According to HSE06, FeYC₂ (Cc, #9) has an electronic DOS in a window of about ±0.4 eV centered on the Fermi energy of 0.274 states/eV per atom.

In the lab, PtCr3 (Pm-3n) shows a volume of 13.03 Å³/atom (diffraction). At the SevenNet-0 (machine-learned potential) level, A15 PtCr₃ shows a volume per atom of 12.8 Å3/atom.

According to EAM (force field), Fe₂Ta₃ (I4/mmm, #139) has a B0 of 137 GPa.

At the HSE06+D3 level, a sheet of GaSe (two layers, parallel, Se over Se) shows a lattice constant a of 3.766 angstrom, an average nearest-neighbor distance ⟨dNN⟩ of 2.453 angstrom, a thickness d from the bottommost to the topmost atom of 13.50 angstrom and a distance between the centres of the two layers of 8.750 angstrom.

According to PBEsol, ZnRu₄V₂Si (P4/nmm, #129) (2/2 superlattice) has an optical reflectance for 589 nm light of 65.31 %, an index of refraction at 589 nm of 5.814, a 589 nm extinction coefficient of 4.539, an index of refraction at 193 nm of 1.136 and a 193 nm extinction coefficient of 2.330.

At the PBEsol level, Zn₆PtNi (P4/mmm, #123) (1/1 superlattice) shows an electronic DOS in a window of about ±0.4 eV centered on the Fermi energy of 0.271 states/eV per atom.

At the MACE-MPA-0 (machine-learned potential) level, AlCoRuTa (F4̄3m, #216) shows a B0 of 247 GPa.

According to HSE06, Cu₂RbCsSSe (Cm, #8) (2/2 superlattice) has a hole conductivity effective mass (directional harmonic mean) of 0.684 m_e.

At the PBEsol level, Pd₃Pt₂Co₂Fe (P4/nmm, #129) (2/2 superlattice) shows a ρ_calc of 13.70 g/cm³, an average nearest-neighbor distance ⟨dNN⟩ of 2.593 angstrom, a lattice constant a of 3.788 angstrom, a unit-cell edge length c of 14.93 angstrom, a mean interatomic distance between platinum and its 12 nearest neighbouring atoms of 2.727 angstrom and a mean interatomic distance between cobalt and its 12 nearest neighbouring atoms of 2.606 angstrom.

At the PBEsol level, CoNiInSb (Pmn21) shows a ΔHf of -0.11 eV per atom.

At the WC level, Pd₂Pt₂Mo (C2/m, #12) (remark: doubtful: it includes the strain energy of another functional's geometry) shows a ΔHf of -0.23 eV per atom.

At the GW (G₀W₀@HSE06) level, Ba₂CPNIBr (Cm, #8) (1/1 superlattice) shows a median optical transition energy E_med of 8.646 eV.